Simulation summary

Crystal  Space group  System  Functional  Remark  Result  experiment
Ti4O5  I4/m  +1% biaxial strain in the (100) plane  PBEsol+DMFT  -  long-time d-shell moment in the paramagnet (maximum over sites) 0.188 μ_B; highest instantaneous on-site magnetic moment of the d electrons 1.441 μ_B; effective mass enhancement 1.367  -
Zr5Pt4Au  P4/mmm  -  PET-OMat-S (machine-learned potential)  without LO-TO splitting  top zone-centre optical mode 180 cm^-1  -
TlOI  Pmmn  -  r2SCAN+D3(BJ)  -  bulk modulus 31 GPa  -
rhombohedral InSnSe  R-3m  -  HSE06+D3(BJ)  -  calculated electronic band gap 0.0 eV  -
orthorhombic HCl  Pnma  at 1.5 GPa  HSE06+BSE  -  exciton binding energy (lowest direct state) 1.486 eV; index of refraction at 589 nm (excitons included) 1.777  -
rhombohedral CaZnGe2O6  R-3  -  mTASK  doubtful  harmonic mean of the directional hole effective masses 2.321 m₀  -
CaMgZn2Se4  Imm2  -  PBEsol  doubtful  harmonic mean of the directional hole effective masses 1.399 m₀  -
hexagonal Os2B3  P63/mmc  -  HSE06  -  calculated electronic band gap 0.0 eV  -
SrO  P63/mmc  -  N12  -  ΔHf -2.6 eV per atom  SrO (Fm-3m): formation enthalpy = -141.1 kcal/mol (298 K)
Cs3Cu2I  P4/mmm  -  LDA  -  bulk modulus 17 GPa  -
monoclinic Co2AgPd  P21/m  -  HSE06  -  net magnetic moment μ 1.1 μ_B/atom  -
tetragonal Zr3Pt4Sb4  I-42m  -  PET-OMat-S (machine-learned potential)  -  modulus of rigidity (Hill average) 53.58 GPa; Young's modulus E in the Hill approximation 139.3 GPa; elastic stiffness constant C11 172.4 GPa; elastic stiffness constant C12 82.32 GPa; elastic stiffness constant C13 92.22 GPa; elastic stiffness constant C33 168.0 GPa  -
tetragonal Mg3BN3  P4/mmm  -  HSE06  -  minimum optical phonon frequency ω_min at the Γ point (imaginary modes negative) 151.8 cm^-1  -
tetragonal TaAs  I41md  -  r2SCAN  without LO-TO splitting  top zone-centre optical mode 258 cm^-1  highest zone-centre phonon = 261 cm⁻¹ (at room temperature, by polarised Raman scattering, on a single crystal)
hexagonal W3GaC2  P63/mmc  at 12 GPa  r2SCAN  -  ΔV/V -4.053 %  -
hexagonal SrCuBi  P-6m2  -  PET-MAD-S 1.6 (machine-learned potential)  -  minimum optical phonon frequency ω_min at the Γ point (imaginary modes negative) 80.90 cm^-1  -
layered perovskite Sr2TiO4  -  +3% uniaxial strain along [110]  GLLB-SC  doubtful  harmonic mean of the directional hole effective masses 2.181 m₀  -
PdSe2  Pa-3  at 2 GPa  AM05  -  V/N 19 Å^3/atom  PdSe2 (Pbca) at ambient pressure: volume = 21.20 Å³/atom (diffraction)
monoclinic C16H24Cl4CuN2  C2  -  HSE06+D3  -  cell length a 10.37 Å; cell length b 7.173 Å; lattice constant c 13.68 Å; theoretical density 1.473 g/cm³; mean nearest-neighbour distance 1.207 Å; cell angle beta (conventional cell) 95.24 degrees  a = 10.546, b = 7.245, c = 13.915 Å (single crystal, 293 K, single-crystal X-ray diffraction, on the paper's own axes)
trigonal Si3GeSn2  P3m1  -2% biaxial strain in the (0001) plane  r2SCAN  -  calculated electronic band gap 0.0 eV  -
tetragonal Rb2CdTiO4  I-4  -  HSE06  -  calculated electronic band gap 4.5 eV  -
orthorhombic GaBNAs  Cmm2  -  r2SCAN+D3(BJ)  doubtful  effective mass of electrons 0.32 m₀  -
MgHfNi4  F-43m  -  PBEsol+DMFT  -  long-time d-shell moment in the paramagnet (maximum over sites) 0.069 μ_B; highest instantaneous on-site magnetic moment of the d electrons 1.004 μ_B; effective mass enhancement 1.356  -
monoclinic ordered Sn0.5Ge0.5Bi2Te4  Cm  +3% uniaxial strain along [010]  r2SCAN+D3(BJ)  -  calculated electronic band gap 0.2 eV  -